DFT results

DFT-PBEsol predicts that monoclinic Ba2In3Zn [#8] has a lowest ω_opt(Γ) (< 0 if imaginary) of 58.26 cm-1, a λep of 0.445 and an electronic mean free path ℓ at 300 K of 4.790 nm.

PET-MAD-S 1.6 (machine-learned potential) predicts that trigonal Ag2I6Pd [#162] has an elastic stiffness constant C44 of 3.55 GPa, a Hill-averaged Poisson ratio of 0.424, a vL (polycrystal) of 2.758 km s⁻¹, a shear sound speed (polycrystalline) of 1.000 km s⁻¹ and a θD from the mean sound velocity of 106.6 K.

DFT (r2SCAN) predicts that orthorhombic rubidium hydrosulfide [#63] (at 4.5 GPa) has a lowest ω_opt(Γ) (< 0 if imaginary) of 52.50 cm-1, an average high-frequency dielectric constant of 3.199 and a polarization-averaged long-wavelength refractive index of 1.789.

DFT-PBEsol gives rhombohedral vanadium aluminum carbide [#166] a vL (polycrystal) of 7.481 km s⁻¹, a shear sound speed (polycrystalline) of 3.923 km s⁻¹ and a θD from the mean sound velocity of 571.9 K. In the lab, V2AlC (211 MAX phase, P63/mmc) shows a transverse speed of sound of 4913 m/s. In the lab, V2AlC (P63/mmc) shows a longitudinal speed of sound of 7.989 km/s (polycrystal, ultrasonic speeds of sound) and a Debye temperature of 696 K (polycrystal, from elastic constants, ultrasonic speeds of sound).

SevenNet-l3i5+D3(BJ) (machine-learned potential) predicts that orthorhombic silicon disulfide (-0.75% uniaxial strain along [010]) has an energy difference ΔE with respect to the unstrained lattice of 0.043 meV atom⁻¹ and an applied uniaxial stress (σ > 0 for tension) of -0.075 GPa.

hybrid DFT (HSE06) gives tetragonal AlBa2Ca [#123] (on the lattice of Sr2CaAl) (remark: doubtful) an average Fermi velocity of 3.678 10⁵ m/s.

hybrid DFT (HSE06) predicts that Heusler AlCo2Ta (-0.75% uniaxial strain along [110]) has a magnetic moment per atom of 0.5 μB per atom. Experimentally, unstrained AlCo2Ta (Fm-3m) has a saturation moment per atom of 0.375 μB.

hybrid DFT (HSE06) predicts that monoclinic Ge3Se2Sn3Te4 [#8] (at 6 GPa) has a computed energy gap of 0.2 eV.

DFT (LDA) gives monoclinic F5S2Si [#12] (on the lattice of SiSe2F5) a DOS near EF (about ±0.2 eV) of 0.177 states/eV per atom.

PET-OMat-S (machine-learned potential) predicts that cubic Ca3Sn [#221] (remark: without LO-TO splitting) has a highest phonon wavenumber at q = 0 (without LO–TO splitting) of 211 cm-1.

hybrid DFT (HSE06) predicts that tetragonal As3Cs2K2Mg4Sb [#107] has an a-axis lattice constant of 6.606 Å, a lattice parameter c of 17.09 Å, a mass density of 3.506 g/cm³ and a mean nearest-neighbour distance of 3.024 Å.

optB88-vdW predicts that monoclinic indium monoselenide (+3.38% shear strain between [010] and [100]) has an energy difference ΔE with respect to the unstrained lattice of 2.055 meV atom⁻¹ and a shear stress τ of 0.696 GPa.